{"formula": "tetragonal W2AuAl5", "sg": "P4/mmm", "case": "(001) in-plane biaxial strain of +0.5%", "xc": "PBE", "length of lattice vector a [Å]": 3.914, "unit cell dimension c [Å]": 8.268, "theoretical density [g/cm³]": 9.170, "average nearest-neighbour interatomic distance [Å]": 2.768, "minimum distance from Au to its nearest neighbors [Å]": 2.768, "longest Au–neighbour distance in the first coordination sphere [Å]": 2.818}
{"formula": "Ag11CuSn4", "sg": "Pmm2", "case": "+1.2% biaxial strain in the (001) plane", "xc": "PBE", "length of lattice vector a [Å]": 4.852, "length of lattice vector b [Å]": 6.133, "unit cell dimension c [Å]": 10.34, "theoretical density [g/cm³]": 9.305, "average nearest-neighbour interatomic distance [Å]": 2.952, "minimum distance from Sn to its nearest neighbors [Å]": 2.931}
{"formula": "CeLaTe6", "case": "nanosheet", "xc": "PBEsol", "length of lattice vector a [Å]": 4.353, "average nearest-neighbour interatomic distance [Å]": 3.145, "thickness t measured between outermost atomic centres [Å]": 9.175, "minimum distance from La to its nearest neighbors [Å]": 3.226, "longest La–neighbour distance in the first coordination sphere [Å]": 3.347}
{"formula": "trigonal MoVS3Se", "sg": "P3m1", "case": "uniaxially strained by -0.75% along [1-100]", "xc": "PBE+D3(BJ)", "length of lattice vector a [Å]": 3.161, "unit cell dimension c [Å]": 12.06, "theoretical density [g/cm³]": 5.100, "average nearest-neighbour interatomic distance [Å]": 2.386, "minimum distance from Se to its nearest neighbors [Å]": 2.476, "longest Se–neighbour distance in the first coordination sphere [Å]": 2.481}
{"formula": "tetragonal Y2CoIn8", "sg": "P4/mmm", "xc": "PBE", "length of lattice vector a [Å]": 4.605, "unit cell dimension c [Å]": 12.21}
{"formula": "orthorhombic SrLuCuS3", "sg": "Cmcm", "xc": "PBE", "length of lattice vector a [Å]": 3.907, "length of lattice vector b [Å]": 13.05, "unit cell dimension c [Å]": 10.07, "theoretical density [g/cm³]": 5.464, "average nearest-neighbour interatomic distance [Å]": 2.509, "experiment": "a = 3.911, b = 12.95, c = 10.021 Å (298 K, diffraction, on the paper's own axes)"}
{"formula": "tetragonal Sn2CGe", "sg": "P-4m2", "case": "under an applied pressure of 4 GPa", "xc": "PBEsol", "length of lattice vector a [Å]": 3.846, "unit cell dimension c [Å]": 5.592, "theoretical density [g/cm³]": 6.465, "average nearest-neighbour interatomic distance [Å]": 2.314, "minimum distance from Ge to its nearest neighbors [Å]": 2.529, "longest Ge–neighbour distance in the first coordination sphere [Å]": 2.529}
{"formula": "RbAuC2N2", "sg": "R-3", "xc": "PBE", "length of lattice vector a [Å]": 8.019, "unit cell dimension c [Å]": 26.46, "theoretical density [g/cm³]": 3.393, "average nearest-neighbour interatomic distance [Å]": 1.622, "minimum distance from Rb to its nearest neighbors [Å]": 3.052, "longest Rb–neighbour distance in the first coordination sphere [Å]": 3.116}
{"formula": "trigonal NbMoN2", "sg": "P-3m1", "xc": "r2SCAN", "length of lattice vector a [Å]": 2.890, "unit cell dimension c [Å]": 5.753, "theoretical density [g/cm³]": 8.657, "average nearest-neighbour interatomic distance [Å]": 2.194, "minimum distance from Nb to its nearest neighbors [Å]": 2.220, "longest Nb–neighbour distance in the first coordination sphere [Å]": 2.220}
{"formula": "monoclinic ordered MoSe0.75Te1.25", "sg": "Pm", "case": "under an applied pressure of 2 GPa", "xc": "r2SCAN+D3(BJ)", "length of lattice vector a [Å]": 6.130, "length of lattice vector b [Å]": 3.397, "unit cell dimension c [Å]": 13.16, "theoretical density [g/cm³]": 7.636, "average nearest-neighbour interatomic distance [Å]": 2.633, "minimum distance from Se to its nearest neighbors [Å]": 2.514}
{"formula": "orthorhombic NaCd", "sg": "Pmmn", "xc": "PBEsol", "length of lattice vector a [Å]": 3.138, "length of lattice vector b [Å]": 5.157, "unit cell dimension c [Å]": 5.954, "theoretical density [g/cm³]": 4.667, "average nearest-neighbour interatomic distance [Å]": 3.137, "minimum distance from Na to its nearest neighbors [Å]": 3.137}
{"formula": "tetragonal KCoF3", "sg": "P4/mmm", "case": "under an applied pressure of 1.5 GPa", "xc": "r2SCAN", "remark": "doubtful: the run may have ended in a false, metastable or unconverged electronic or spin state", "length of lattice vector a [Å]": 3.998, "unit cell dimension c [Å]": 4.038}
{"formula": "tetragonal CoCuAl2", "sg": "P4/mmm", "case": "under an applied pressure of 2.5 GPa", "xc": "PBEsol", "length of lattice vector a [Å]": 2.830, "unit cell dimension c [Å]": 5.931, "theoretical density [g/cm³]": 6.170, "average nearest-neighbour interatomic distance [Å]": 2.465, "minimum distance from Al to its nearest neighbors [Å]": 2.439, "longest Al–neighbour distance in the first coordination sphere [Å]": 2.830}
{"formula": "trigonal ordered ZnSe0.5Te0.5", "sg": "P3m1", "case": "uniaxially strained by +1% along [0001]", "xc": "PBE", "length of lattice vector a [Å]": 4.203, "unit cell dimension c [Å]": 6.984, "theoretical density [g/cm³]": 5.243, "average nearest-neighbour interatomic distance [Å]": 2.543, "minimum distance from Se to its nearest neighbors [Å]": 2.497, "longest Se–neighbour distance in the first coordination sphere [Å]": 2.549}
{"formula": "hexagonal Ta5Si3", "case": "(0001) in-plane biaxial strain of -2%", "xc": "PBE", "length of lattice vector a [Å]": 7.375, "unit cell dimension c [Å]": 5.343, "theoretical density [g/cm³]": 13.05, "average nearest-neighbour interatomic distance [Å]": 2.575, "minimum distance from Si to its nearest neighbors [Å]": 2.558, "longest Si–neighbour distance in the first coordination sphere [Å]": 3.072, "experiment": "unstrained Ta5Si3 (P63/mcm): a = 7.469 Å; unstrained Ta5Si3 (hexagonal, P63/mcm): density 13.06 g/cm³ (theoretical density)"}
{"formula": "tetragonal ordered GeZr0.5Ti0.5O3", "sg": "I4mm", "case": "under an applied pressure of 15 GPa", "xc": "PBEsol", "length of lattice vector a [Å]": 5.313, "unit cell dimension c [Å]": 8.202, "theoretical density [g/cm³]": 5.456, "average nearest-neighbour interatomic distance [Å]": 1.924, "relative volume variation [%]": -12.31}
{"formula": "cubic Y4Bi3Sb", "sg": "Pm-3m", "xc": "PBE", "length of lattice vector a [Å]": 6.295, "theoretical density [g/cm³]": 7.352, "average nearest-neighbour interatomic distance [Å]": 3.147, "minimum distance from Bi to its nearest neighbors [Å]": 3.147, "longest Bi–neighbour distance in the first coordination sphere [Å]": 3.147}
{"formula": "monoclinic MoP2", "sg": "C2/m", "xc": "PBEsol", "length of lattice vector a [Å]": 8.448, "length of lattice vector b [Å]": 3.128, "unit cell dimension c [Å]": 7.452, "theoretical density [g/cm³]": 6.102, "average nearest-neighbour interatomic distance [Å]": 2.383, "angle β between the conventional lattice vectors a and c [deg]": 119.2, "experiment": "c = 7.472 Å (X-ray diffraction, on the paper's own axes)"}
{"formula": "monoclinic ordered In0.5Ga0.5AlO3", "sg": "Cm", "case": "(010) in-plane biaxial strain of -1%", "xc": "PBEsol", "length of lattice vector a [Å]": 12.32, "length of lattice vector b [Å]": 3.103, "unit cell dimension c [Å]": 5.780, "theoretical density [g/cm³]": 5.153, "average nearest-neighbour interatomic distance [Å]": 1.820, "minimum distance from Ga to its nearest neighbors [Å]": 1.948}
{"formula": "orthorhombic MnFe2Co2", "sg": "Fmmm", "case": "(001) in-plane biaxial strain of +2.25%", "xc": "PBEsol", "length of lattice vector a [Å]": 2.819, "length of lattice vector b [Å]": 4.068, "unit cell dimension c [Å]": 19.48, "theoretical density [g/cm³]": 8.459, "average nearest-neighbour interatomic distance [Å]": 2.401, "minimum distance from Fe to its nearest neighbors [Å]": 2.400}
{"formula": "trigonal ordered In0.5Ga0.5Sb", "sg": "P3m1", "case": "(0001) in-plane biaxial strain of +1%", "xc": "PBEsol", "length of lattice vector a [Å]": 4.499, "unit cell dimension c [Å]": 7.317, "theoretical density [g/cm³]": 5.542, "average nearest-neighbour interatomic distance [Å]": 2.709, "minimum distance from In to its nearest neighbors [Å]": 2.791, "longest In–neighbour distance in the first coordination sphere [Å]": 2.826}
{"formula": "Sr3MgCrO6", "sg": "C2/c", "xc": "PBE+U", "length of lattice vector a [Å]": 9.118, "length of lattice vector b [Å]": 9.704, "unit cell dimension c [Å]": 6.769, "angle β between the conventional lattice vectors a and c [deg]": 94.50}
{"formula": "rhombohedral NaAuBr2", "sg": "R-3m", "xc": "r2SCAN", "length of lattice vector a [Å]": 4.237, "unit cell dimension c [Å]": 19.43, "theoretical density [g/cm³]": 6.262, "average nearest-neighbour interatomic distance [Å]": 2.916}
{"formula": "defect chalcopyrite CdGa2S4", "sg": "I-4", "xc": "PBEsol", "length of lattice vector a [Å]": 5.519, "unit cell dimension c [Å]": 10.19, "theoretical density [g/cm³]": 4.065, "average nearest-neighbour interatomic distance [Å]": 2.319, "experiment": "a = 5.577, c = 10.08 Å (thiogallate), density 3.97 g/cm³ (defect chalcopyrite, 298 K)"}